## α-Bi2Mg3
r2SCAN meta-GGA results
isotropic Young's modulus: 45.1 GPa
isotropic Poisson's ratio: 0.318
elastic constant C11: 71.1 GPa
elastic constant C12: 35.4 GPa
elastic constant C13: 20.1 GPa
elastic constant C33: 78.6 GPa
experiment: Young's modulus 36 GPa (by resonant ultrasound spectroscopy)

## bixbyite In2O3 in Ia-3
r2SCAN meta-GGA results
isotropic Young's modulus: 171 GPa
isotropic Poisson's ratio: 0.330
elastic constant C11: 252 GPa
elastic constant C12: 125 GPa
elastic constant C13: 125 GPa
elastic constant C33: 252 GPa
experiment: In2O3 (phase not stated): Young's modulus 160.03 GPa (film, 298 K, crystallised by plasma bombardment at -800 V bias, on glass, 30 nm indentation depth, nanoindentation)

## GeLi2O3 in Cmc2_1
r2SCAN meta-GGA results
isotropic Young's modulus: 113 GPa
isotropic Poisson's ratio: 0.256
elastic constant C11: 138 GPa
elastic constant C12: 47.0 GPa
elastic constant C13: 50.9 GPa
elastic constant C33: 139 GPa

## CaTi2O4-type Cr2MgO4
r2SCAN meta-GGA results
isotropic Young's modulus: 271 GPa
elastic constant C11: 398 GPa
elastic constant C12: 123 GPa
elastic constant C13: 78.0 GPa
elastic constant C44: 133 GPa